[r²SCAN] Rh6TlSb4 [P-6m2]: modulus of rigidity = 39 GPa, modulus of elasticity = 109 GPa
[the study of a defect (r²SCAN+rVV10, against HSE06's band edges)] CdAlSbS [R3m], Si on Al's site: E_f(defect) at E_F = (E_V + E_C)/2 for the most favorable chemical potentials = 0.72 eV
[r²SCAN] tetragonal Ca2Ge2MgO7 [P-421m, tetragonal]: modulus of rigidity = 19 GPa, modulus of elasticity = 54 GPa
[optB86b-vdW] KTlO [C2/m]: atomic volume = 23.2 Å³ per atom [observed: volume 23.41 Å³/atom (diffraction)]
[r²SCAN] güggenite (Cu2MgO3): atomic volume = 10.0 Å³ per atom [observed: volume 9.94 Å³/atom (diffraction)]
[r²SCAN+rVV10] Ag8Cd3AuGe4Te12Se4 [Cm]: total magnetic moment per atom = 0.00 μ_B/atom
[r²SCAN] monoclinic Hf7MnN16Sr8 [C2/m, monoclinic], (001)-oriented surface: surface energy γ = 1.66 J m⁻²
[r²SCAN] triclinic AsS2Te [P1, triclinic]: calculated density = 3.33 g/cc, decomposition energy ΔE_d (compound minus competing phases) = 49 meV/atom
[the study of doping limits (r²SCAN, against HSE06's band edges)] tetragonal CuGaTe4Zn2 [I-42m, tetragonal]: CBM energy minus n-type Fermi-level pinning energy = 0.825 eV, p-type pinning energy relative to the VBM = 0.08 eV
[r²SCAN+rVV10] hexagonal CuSn3Zr5 [P63/mcm, hexagonal]: calculated density = 7.72 g/cc, decomposition energy ΔE_d (compound minus competing phases) = -17 meV/atom, cohesive energy = 5.56 eV atom⁻¹, density of states at the Fermi level = 0.73 per eV per atom
[r²SCAN] Fe13Co3 [Pm-3m], (310) surface: surface energy γ = 2.67 J m⁻²
[r²SCAN] cubic AuCu7 [Fm-3m, cubic]: E_f = 0.00 eV atom⁻¹
[r²SCAN] Ho5AsS4 [Immm]: incompressibility = 102 GPa
[r²SCAN] BaCu2O2 [I41/amd]: atomic volume = 16.5 Å³ per atom [observed: volume 16.48 Å³/atom (diffraction)]
[r²SCAN+rVV10] monoclinic F2OSe [P21, monoclinic]: calculated density = 4.08 g/cc, decomposition energy ΔE_d (compound minus competing phases) = 78 meV/atom, cohesive energy = 3.22 eV atom⁻¹
[DD-RSH-CAM with spin-orbit coupling] orthorhombic AgAlMg2S4 [Pmn21, orthorhombic]: calculated energy band gap = 4.72 eV
[HSE06 with spin-orbit coupling where it matters, over all directions] AlSbO4 [Cmmm]: average electron effective mass = 0.32 m0
[the RPA on formation and cohesion (on r²SCAN's orbitals)] tetragonal HfNTa2 [P4/nmm, tetragonal]: RPA formation energy = -0.84 eV atom⁻¹, RPA cohesive energy = 7.66 eV atom⁻¹
[r²SCAN+rVV10] chalcopyrite BeSnAs2 [I-42d], (102) surface: surface energy γ = 1.01 J m⁻²
[r²SCAN] MnP-type GeRh, (111)-oriented surface: surface energy γ = 1.56 J m⁻²
[r²SCAN] tetragonal AgAsIn2Se2 [I-4m2, tetragonal]: atomic volume = 28.2 Å³ per atom
[HSE06] trigonal K2O3S [P-3m1, trigonal]: calculated minimum direct band gap = 6.57 eV
[r²SCAN+rVV10] cubic La3OY [Pm-3m, cubic]: incompressibility = 55 GPa
[TASK] ilmenite MgO3Sn: calculated direct–fundamental bandgap difference (TASK) = 0.19 eV